Calculated properties

Within PBEsol, barium hafnium oxide (Ba3Hf2O7) [I4/mmm, tetragonal] is found to have a volume of 15.4 Å³/atom.
the Dy-Au-Pd compound DyAuPd4 [F-43m, cubic] was studied in HISS (remark: doubtful: the cell isn't fully relaxed), where its calculated electronic band gap equals 0.00 eV.
Within HSE06, magnesium cadmium zinc selenide (Mg2Cd2ZnSe5) [P1, triclinic] (with the lattice vectors of Mg2Cd2ZnS5) is found to have a calculated electronic band gap of 2.94 eV.
Cl4 Si1 [I-43m, cubic] (external pressure of 1 GPa) was studied in MN15-L, where its electron effective mass equals 0.54 m_e.
C5H4N2O3S2 [P-1, triclinic] ((001) plane strained biaxially by -3.6%) was studied in r²SCAN+D3(BJ), where its calculated min. direct gap equals 2.446 eV.
Measurements on C18H10Cl2O2S2 (P-1) at ambient pressure find a volume of 11.20 Å³/atom (130 K, diffraction). C18H10Cl2O2S2 [P-1, triclinic] (external pressure of 2 GPa) was studied in HSE06+D3, where its volume equals 10.2 Å³/atom.
Within PBEsol, Br1 F2 I3 Rb2 [I4mm, tetragonal] (remark: doubtful) is found to have a ⟨ε∞⟩ of 3.643 and a long-wavelength refractive index n∞ averaged over polarisation directions of 1.909.
Within r2SCAN, the Ag-Au-Sn compound AgAuSn [F-43m, cubic] is found to have an electronic density of states near the Fermi level (within about 0.2 eV) of 0.361 states/eV per atom and a Fermi velocity averaged over the Fermi surface of 11.43 10⁵ m/s.